Simulation summary

GGA-PBE gives Na₂ZnGeO₄ (space group P3̄m1) a density of states within about 0.2 eV of the Fermi energy of 0.633 states/eV per atom. GGA-PBE gives Cu3BiS3 (space group P212121) (-2.4% biaxial strain in the (100) plane) a hole effective mass (harmonic mean over directions) of 0.671 m₀, a ΔE vs. the undeformed cell of 4.158 meV/atom and a mean biaxial stress (tension positive) of -1.382 GPa. r²SCAN gives rock-salt BaS a mean atomic volume of 33.4 A^3/atom. Experiment gives BaS (Fm-3m) a volume of 32.58 Å³/atom (diffraction). DFT-LDA gives GaAs (space group R-3m) (remark: doubtful: the gap is so narrow that the bands may be crossed or inverted) a calculated VBM–CBM gap of 0.10 eV. In the lab, GaAs (phase not stated) shows a band gap of 1.43 eV (low-temperature grown).